Computed values

compound	space group	case	functional	remark	result	measured
β-Si<sub>3</sub>N<sub>4</sub>	-	uniaxial strain ε = -1% along [1-100]	PBEsol+D3(BJ)	-	mean atomic volume 10.3 Å3/atom	unstrained Si3N4 (P63/m): volume 10.39 Å³/atom (200 K, diffraction)
Ga5AlN6	Cm	-	GFN1-xTB (tight binding)	-	bulk modulus K 98 GPa	-
Ca<sub>2</sub>Mn<sub>2</sub>N	P4/mmm, no. 123	under biaxial strain of +0.5% in the (001) plane	PBEsol	-	density of states within about 0.4 eV of the Fermi energy 0.848 states/eV per atom	-
CoNi<sub>4</sub>Si<sub>10</sub>	I4/m, no. 87	under an applied pressure of 2.5 GPa	r2SCAN	-	mean atomic volume 12.6 Å3/atom	-
Sn<sub>3</sub>Se<sub>2</sub>Te	Immm, no. 71	at the lattice parameters of Pb<sub>3</sub>Se<sub>2</sub>Te	PBE	-	calculated band gap 0.00 eV	-
BiMnO3	C2/m	-	rev-vdW-DF2	-	ρ<sub>calc</sub> 7.224 g/cc; average nearest-neighbor distance ⟨d<sub>NN</sub>⟩ 1.950 Å; unit cell dimension a 5.242 Å; unit cell dimension b 8.658 Å; c lattice constant 6.715 Å; lattice parameter β (conventional cell) 109.8 degrees	BiMnO3 (perovskite): density 8.43 g/cm³ (from unit-cell volume)
monoclinic GaAlO<sub>3</sub>	C2/m, no. 12	under biaxial strain of -2% in the (001) plane	PBEsol	-	unit cell dimension a 11.87 Å; unit cell dimension b 2.940 Å; c lattice constant 5.792 Å; ρ<sub>calc</sub> 4.891 g/cc; average nearest-neighbor distance ⟨d<sub>NN</sub>⟩ 1.801 Å; minimum first-shell coordination distance d<sub>min</sub> of Al 1.756 Å	-
YAlO<sub>3</sub>	R32, no. 155	-	PBE	doubtful: it includes the strain energy of another functional's geometry	ΔE<sub>f</sub> -3.09 eV/atom	YAlO3 (perovskite, Pnma): formation enthalpy -1813.4 kJ/mol (298 K)
Cr	Im-3m	-	PBE	doubtful	c<sub>44</sub> 103.7 GPa; Poisson's ratio (Voigt–Reuss–Hill average) 0.288; longitudinal sound velocity v<sub>l</sub> (polycrystalline) 7.599 km/s; transverse wave speed c<sub>T</sub> in a polycrystalline solid 4.146 km/s; elastic Debye temperature θ<sub>D</sub> 608.8 K	C44 100.8 GPa (bcc, single crystal, 298 K, adiabatic), Poisson's ratio 0.21 (293 K), longitudinal speed of sound 6850 m/s (A2 (bcc), 323 K), transverse speed of sound 4005 m/s (293 K), Debye temperature 606 K (compiled low-temperature limit)
In₄TeSeS₂	P3m1, trigonal	-	PBE+D3(BJ)	without LO-TO splitting	highest Γ-point phonon frequency 263 1/cm	-
Ni	Im-3m	-	LDA	-	unit cell dimension a 2.720 Å; ρ<sub>calc</sub> 9.684 g/cc; average nearest-neighbor distance ⟨d<sub>NN</sub>⟩ 2.356 Å	Ni (Fm-3m): density 8.9 g/cm³ (fibre); Ni (Im-3m): a = 2.82 Å (film, 3.5 nm, grazing-angle XRD)
HfTiZr<sub>2</sub>O<sub>8</sub>	I-42m, no. 121	-	PBE	without LO-TO splitting	highest Γ-point phonon frequency 724 1/cm	-
MgCd<sub>5</sub>S<sub>6</sub>	P31m, no. 157	uniaxial strain ε = +1% along [0001]	PET-OMat-S (machine-learned potential)	-	mean atomic volume 25.7 Å3/atom	-
Ni<sub>3</sub>Fe	R-3m, no. 166	-	r2SCAN	-	density of states within about 0.2 eV of the Fermi energy 0.962 states/eV per atom; average band velocity magnitude at E<sub>F</sub> 3.344 10⁵ m/s; spin polarization near E<sub>F</sub> -71.07 %; maximum spin magnetic moment on a single atom 2.864 Bohr magnetons	Ni3Fe (Cu3Au type, Pm-3m): ordered moment 2.99 μB (for Fe, ordered state)
Zr2I3Br3	Pm	-	PBE+D3(BJ)	-	minimum first-shell coordination distance d<sub>min</sub> of I 2.885 Å; maximum first-shell bond length around iodine 2.916 Å	-
Au<sub>2</sub>NiAg	F-43m, no. 216	at the lattice parameters of Cu<sub>2</sub>NiAg	PBE	-	average nearest-neighbor distance ⟨d<sub>NN</sub>⟩ 2.577 Å; average nearest-neighbor distance at the 8-coordinate Au site 2.577 Å	-
GaAlN<sub>2</sub>	P3m1, no. 156	-	PBEsol	-	energy per atom referenced to the Pmc21 structure 3.82 meV atom⁻¹	-
Ta<sub>8</sub>C<sub>3</sub>N<sub>5</sub>	Pmm2, no. 25	ordering with Pmm2 symmetry, 46% of pairs unlike	PBE	-	density of states within about 0.4 eV of the Fermi energy 0.361 states/eV per atom; energy relative to the Pmmm ordering with 58% unlike pairs 10.14 meV atom⁻¹	-
NaBiHf<sub>2</sub>O<sub>6</sub>	I-42m, no. 121	-	PBE	-	CBM effective mass 0.47 m_e	-
Sn<sub>2</sub>STe	P4/mmm, no. 123	under an applied pressure of 0.5 GPa	PBE	-	unit cell dimension a 4.334 Å; c lattice constant 6.169 Å; ρ<sub>calc</sub> 5.691 g/cc; average nearest-neighbor distance ⟨d<sub>NN</sub>⟩ 3.064 Å; minimum first-shell coordination distance d<sub>min</sub> of S 3.064 Å; maximum first-shell bond length around sulfur 3.085 Å	-
B2 PdIn	-	under an applied pressure of 5 GPa	PBEsol	-	calculated band gap 0.00 eV	PdIn (B2, Pm-3m) at ambient pressure: band gap 0 eV (a metal, no gap)
MgCdZnO3	P3m1	-0.5% biaxial strain in the (0001) plane	PBEsol	-	mean atomic volume 13.1 Å3/atom	-
Bi<sub>3</sub>Te<sub>2</sub>Se	P-3m1, no. 164	-	PBE+D3(BJ)	-	c<sub>44</sub> 35.20 GPa	-
W<sub>2</sub>V<sub>2</sub>S<sub>3</sub>Se<sub>5</sub>	Pm, no. 6	-	optB88-vdW	doubtful: it includes the strain energy of another functional's geometry	ΔE<sub>f</sub> -0.75 eV/atom	-